We ran DFT (PBE) on beta-RuP4 (P-1) and found that its volume is 15.8 Å³/atom. Experimentally, it has a volume of 15.44 Å³/atom (diffraction).

When AgCrTiS4 (I212121) is calculated with r2SCAN meta-GGA, the volume is 19.2 Å³/atom.

When tetragonal Sc₂NiSb₂ (#122) is calculated with DFT (PBE), the volume is 22.0 Å³/atom.

When tetragonal PbZrF₈ (#119) is calculated with r2SCAN+rVV10, the volume is 12.4 Å³/atom.

We ran r2SCAN meta-GGA on IrSi3BAs4 (P1) and found that its volume is 17.4 Å³/atom.

We ran r2SCAN meta-GGA on hexagonal Zr₅Os₃ (#193) and found that its volume is 19.3 Å³/atom.

When MoOs2Zn (Fm-3m) (no spin) is calculated with DFT (PBE), the volume is 14.6 Å³/atom.

We ran r2SCAN meta-GGA on monoclinic LaVO₂N (#5) and found that its volume is 11.7 Å³/atom.

When tetragonal LiInO₂ (#92) is calculated with r2SCAN meta-GGA, the volume is 13.4 Å³/atom.

We ran r2SCAN meta-GGA on tetragonal Th₂RuC₂ (#139) and found that its volume is 18.3 Å³/atom.

We ran r2SCAN meta-GGA on monoclinic Hf(AsO₄)Cl (#15) and found that its volume is 17.1 Å³/atom.

When BaMg7Cd2 (P6/mmm) is calculated with r2SCAN meta-GGA, the volume is 25.5 Å³/atom.

When Nb3Mn2Ge3O (P63/mcm) is calculated with r2SCAN meta-GGA, the volume is 14.2 Å³/atom.

We ran r2SCAN meta-GGA on K2MoO4 (I41/a) and found that its volume is 20.6 Å³/atom. In experiments on K2MoO4 (C2/m), the volume is 18.21 Å³/atom (diffraction).

We ran r2SCAN meta-GGA on rhombohedral Mg₃Fe₂SnS₈ (#166) and found that its volume is 20.0 Å³/atom.

When PbGeTe2 (Cm) is calculated with r2SCAN+rVV10, the volume is 30.6 Å³/atom.

We ran r2SCAN meta-GGA on CsNa2Pb2Cl7 (I4/mmm) and found that its volume is 30.9 Å³/atom.

We ran r2SCAN+D4 on GaGe2Br7 (C2/m) and found that its volume is 32.9 Å³/atom.

We ran r2SCAN meta-GGA on BaRu2C2 (I4/mmm) and found that its volume is 16.4 Å³/atom.

We ran r2SCAN meta-GGA on triclinic LiMgBeH₅ (#2) and found that its volume is 9.3 Å³/atom.

We ran r2SCAN meta-GGA on hexagonal SrPd₃Al₂ (#191) and found that its volume is 18.5 Å³/atom.

When orthorhombic Ba₃InO₃N (#31) is calculated with r2SCAN+rVV10, the volume is 19.8 Å³/atom.

We ran r2SCAN+U on triclinic Mn₅Cl₁₂ (#2) and found that its volume is 23.1 Å³/atom.

When hexagonal LaPtAl (#189) is calculated with r2SCAN meta-GGA, the volume is 21.8 Å³/atom.